DFT results

| compound | space group | system | method | remark | result | experiment |
|---|---|---|---|---|---|---|
| Ag3 P1 S4 | Pmn21 | (100) in-plane biaxial strain of +1% | GW (G0W0@r2SCAN) | - | calculated band gap 2.1 eV | unstrained Ag3 P1 S4 (Pmn21): band gap = 2.43 eV (powder, diffuse reflectance) |
| Au1 Sc1 Te2 | R-3m | - | SevenNet-0 (machine-learned potential) | - | lowest optical phonon at the zone centre (negative if imaginary) 45.08 cm⁻¹ | - |
| V6AlGe | Amm2 | - | DFT-LDA | - | volume 13 Å³/atom | - |
| Cu1 Ga2 Li1 Se4 | I-42m | - | BLYP | - | hole mass (harmonic mean over directions) 0.369 m_e | - |
| In1 Ti1 Zr4 | P4/mmm | - | GGA-PBEsol | - | bulk modulus 101 GPa | - |
| Ga2 Pt3 Sr1 | P6/mmm | - | GGA-PBEsol | - | volume 18 Å³/atom | - |
| GaAl5P6 | Pmm2 | - | r²SCAN | - | transverse speed of sound in a polycrystal 4.488 km/s; elastic Debye temperature 542.8 K | - |
| La1 Mg2 Zn2 | Fmmm | - | HSE | - | volume 23 Å³/atom | - |
| ZrReSi | P-62m | - | HSE | - | density of states within about 0.2 eV of the Fermi level 0.212 states/eV per atom | - |
| Ca1 Rh1 Zn1 | Imma | - | DFT-LDA | - | energy of formation -0.5 eV/atom | - |
| Cd1 O3 Ti1 | R3c | keeping the MgTiO3 lattice | r2SCAN+D3(BJ) | without LO-TO splitting | top optical phonon 918 cm-1 | unstrained Cd1 O3 Ti1 (R-3): highest zone-centre phonon = 694 cm⁻¹ (powder, Raman spectroscopy) |
| Mo1 N6 Zr5 | P-6m2 | - | HSEsol | - | density of states within about 0.4 eV of the Fermi level 0.318 states/eV per atom | - |